Calculated properties

Formula  Space group  Theory  Volume [Å³/atom]  experiment
Sr3PuN4  Fmm2  DFT (r2SCAN)  17.5  -
EuFe2B6  Immm  DFT (r2SCAN)  9.1  -
PaPt5  F-43m, No. 216  DFT (r2SCAN)  17.4  -
NpFe2Si2  I4/mmm, No. 139  DFT (r2SCAN)  15.7  -
Bi3(O2)(PO4)3  C2  DFT (r2SCAN)  14.0  -
YPdGa6  P4/mmm  DFT (r2SCAN)  18.3  -
Na3Er3TeS8  R-3m, No. 166  DFT (r2SCAN)  23.6  -
Te2Br  Pnma, No. 62  r2SCAN+rVV10  33.4  volume 31.98 Å³/atom (diffraction)